Simulation summary

PBE+D3(BJ) gives MgSeO (R3, No. 146) a mean atomic volume of 15 A^3/atom.

rigid-ion Morse (force field) gives ordered Ge0.5Si0.5O2 (P63, No. 173) (remark: doubtful) a mean atomic volume of 19 A^3/atom.

PBEsol predicts that AgCu2In (F-43m, No. 216) (at 4 GPa) has a mean atomic volume of 15 A^3/atom.

PBE gives YScTa2O8 (C2, No. 5) a mean atomic volume of 12 A^3/atom.

PBEsol gives wurtzite ZnTe (P63mc, No. 186) (at 4 GPa) a mean atomic volume of 26 A^3/atom. In experiments on ZnTe (P63mc) at ambient pressure, the volume is 27.59 Å³/atom (diffraction).

PBE predicts that Hf2NbN3 (Immm, No. 71) has a mean atomic volume of 11 A^3/atom.

r²SCAN predicts that Y6InAlN8 (C2/m, No. 12) has a mean atomic volume of 14 A^3/atom.

PBE predicts that Ta3SiC4 (P-43m) has a mean atomic volume of 13 A^3/atom.